Simulation summary

Calculations on potassium indium sulfide (KInS2) [Pna21] (+1% equibiaxial strain in (100)) with PET-OMAD-S+D3(BJ) (machine-learned potential) yield a volume of 26.1 Å³/atom. In experiments on unstrained KInS2 (C2/c), the volume is 27.91 Å³/atom (diffraction).
With HSE06 hybrid DFT, we obtain for Ba2Ag4InPb3 [P-4m2] a volume of 28.5 Å³/atom.
With SevenNet-l3i5 (machine-learned potential), we obtain for Ni2Sr2As2N [C2/m] (uniaxial strain ε = -1% along [001]) a volume of 19.8 Å³/atom.
Calculations on C4N5S3 [P-1] (uniaxial strain ε = +1% along [010]) with r2SCAN+D4 yield a volume of 13.6 Å³/atom. Experiment gives unstrained C4N5S3 (P-1) a volume of 14.26 Å³/atom (293 K, diffraction).
Calculations on Fe2Ru5Si [Pbam] with DFT (PBEsol) (remark: not the ground state) yield a volume of 12.6 Å³/atom.
Calculations on Mo2W2S5Te3 [P3m1] (uniaxial strain ε = -0.8% along [11-20]) with rev-vdW-DF2 yield a volume of 20.3 Å³/atom.
Calculations on indium gallium aluminum antimonide (In2Ga2AlSb5) [I-4m2] with PET-OMat-S+D3(BJ) (machine-learned potential) yield a volume of 31.2 Å³/atom.
Calculations on cesium gold iodide (Cs3Au2I) [C2/m] (ordered, space group C2/m) with HSE06 hybrid DFT yield a volume of 54.8 Å³/atom.
Calculations on rhodium cobalt arsenide (Rh2CoAs) [I4/mmm] with r2SCAN meta-GGA yield a volume of 13.3 Å³/atom.
Calculations on rhombohedral Bi [R-3m] (+1% biaxial strain in the (10-10) plane) with PET-OMAD-S (machine-learned potential) yield a volume of 34.8 Å³/atom. When unstrained Bi (R-3m) is measured, the volume is 35.07 Å³/atom (78 K, diffraction).
Calculations on silver aluminum sulfide (Ag3AlS4) [Amm2] with PET-OMat-S (machine-learned potential) yield a volume of 22.5 Å³/atom.
Calculations on GaB3N2Sb2 [Pm] with rev-vdW-DF2 yield a volume of 14.5 Å³/atom.
Calculations on Cd3SbBr3 [Pm-3m] (-2.4% equibiaxial strain in (111)) with PET-MAD-S 1.6 (machine-learned potential) yield a volume of 27.5 Å³/atom.
With MACE-MPA-0 (machine-learned potential), we obtain for La4Pt2Pd2As3P [C2] (-1% biaxial strain in the (001) plane) a volume of 22.3 Å³/atom.
With SOGGA, we obtain for SnPb5Se3S3 [P4/mmm] a volume of 26.3 Å³/atom.
Calculations on InSn3 intermetallic [I-42d] with HSE06 hybrid DFT yield a volume of 27.3 Å³/atom.
Calculations on Mn8Co10NiPd intermetallic [I4/mmm] (at p = 5 GPa) with DFT (PBEsol) yield a volume of 10.9 Å³/atom.
With rVV10, we obtain for titanium zirconium vanadium telluride (TiZrVTe6) [Cm] (-0.8% equibiaxial strain in (001)) a volume of 28.4 Å³/atom.
Calculations on NbAg2CuS3Te [Cc] with r2SCAN meta-GGA yield a volume of 26.0 Å³/atom.
With DFT (PBEsol), we obtain for calcium iron platinum silicide (CaFePtSi2) [I-4m2] a volume of 15.8 Å³/atom.
With r2SCAN meta-GGA, we obtain for Zr2In2Se3S3 [Pm] (+1% equibiaxial strain in (001)) a volume of 25.1 Å³/atom.
With DFT (PBEsol), we obtain for AlInSbAs [R3m] a volume of 28.6 Å³/atom.
With SCAN+rVV10, we obtain for C14H12N2S4 [P-1] (at 8 GPa) (remark: doubtful: the cell isn't fully relaxed) a volume of 8.5 Å³/atom.
Calculations on zirconium lead oxide (Zr3PbO) [Cmcm] with OFR2 yield a volume of 18.3 Å³/atom.